| Formula | Symmetry | System | Theory | Remark | Result | experiment |
|---|---|---|---|---|---|---|
| Ag5CuSb2 | Pmm2 | - | DFT-PBE | - | cell volume per atom 19 Å³ per atom | - |
| Bi3Te2Se | P3m1 | - | PBE+D3(BJ) | doubtful: the gap is so narrow that the bands may be crossed or inverted | computed direct gap E_g,dir 0.092 eV | - |
| In2GaAlO6 | R3 | - | DFT-r2SCAN | doubtful | harmonic mean of the directional hole effective masses 1.801 m0 | - |
| CaSrZr2O6 | Amm2 | - | HSE06@PBE | - | computed VBM–CBM gap 5.4 eV | - |
| Ru2Pt | C2/m | +2.25% shear, axes [001] and [010] | DFT-r2SCAN | - | D(E) averaged from about 0.2 eV below to about 0.2 eV above E_F 0.916 states/eV per atom; E_strained − E_unstrained 3.016 meV per atom; shear stress σ_s 3.050 GPa | - |
| HfNb | Pm-3m | - | DFT-PBEsol | - | D(E) averaged from about 0.2 eV below to about 0.2 eV above E_F 1.886 states/eV per atom; ⟨v_F⟩ 4.330 10⁵ m/s; relative energy E_rel (reference: C2/m structure) -61.48 meV per atom | - |
| SiO2 | Ima2 | - | Vashishta (force field) | - | cell volume per atom 17 Å³ per atom | SiO2 (P3121): volume = 12.62 Å³/atom (diffraction) |
| Mg3Zn3In4N8 | C2 | - | mBJ | - | computed VBM–CBM gap 0.9 eV | - |
| La5ScO9 | R3 | - | WC | - | cell volume per atom 16 Å³ per atom | - |
| SnCSe4 | C2/m | - | DFT-PBEsol | - | cell volume per atom 24 Å³ per atom | - |
| gamma-Ni | - | - | DFT (LDA) | - | D(E) averaged from about 0.2 eV below to about 0.2 eV above E_F 1.691 states/eV per atom; ⟨v_F⟩ 2.830 10⁵ m/s; spin polarisation in the vicinity of the Fermi level -79.98 %; largest atomic spin magnetic moment 0.664 μ_B | ordered moment = 0.62 μB (for Ni, neutron scattering) |
| rocksalt ZrC | Fm-3m | uniaxial [001] strain of +4.5%, laterally clamped | DFT-PBE | - | D(E) averaged from about 0.2 eV below to about 0.2 eV above E_F 0.158 states/eV per atom; ⟨v_F⟩ 5.502 10⁵ m/s; E_strained − E_unstrained 32.07 meV per atom; uniaxial stress (+ tensile, − compressive) 16.22 GPa | - |